DFT results

1. SiGe5N8 (space group I-4): PBEsol (remark: doubtful) E_form -0.3 eV per atom
2. TaZrTe4 (space group P2/m): r²SCAN+rVV10 (remark: doubtful: it includes the strain energy of another functional's geometry) E_form -0.7 eV per atom
3. AgCuI2 (space group P21/m), sheet, 1 layer: revPBE+D3 E_form -0.2 eV per atom
4. Ge₆SiC₃ (space group Cm, monoclinic): PBE (remark: doubtful: it includes the strain energy of another functional's geometry) E_form 0.5 eV per atom
5. Ta₂V₂CN₃ (space group Fmm2, orthorhombic): PBEsol E_form -1.0 eV per atom
6. Cu₂Al₃ (space group R-3m, rhombohedral): MACE-MPA-0 (machine-learned potential) E_form -0.1 eV per atom
7. ordered Zr₀.₂₅Hf₀.₂₅Ti₀.₅O₂ (space group P-1, triclinic): revPBE (remark: doubtful: it includes the strain energy of another functional's geometry) E_form -3.0 eV per atom
8. Nb2Br7Cl (space group Cm): r²SCAN+D3(BJ)-ATM E_form -1.3 eV per atom
9. Al₃P₂As (space group Imm2, orthorhombic): PBE E_form -0.6 eV per atom
10. NiCoB₂ (space group P2₁/m, monoclinic): LDA (remark: doubtful: it includes the strain energy of another functional's geometry) E_form -0.4 eV per atom
11. SrZn₂Cu₃ (space group P6/mmm, hexagonal): r2SCAN E_form -0.1 eV per atom
12. α-magnesium sulfate: MACE-MPA-0 (machine-learned potential) E_form -2.1 eV per atom [experimental value: formation enthalpy = -1289 kJ/mol (powder, 298.15 K, HCl solution calorimetry by Ko and Daut)]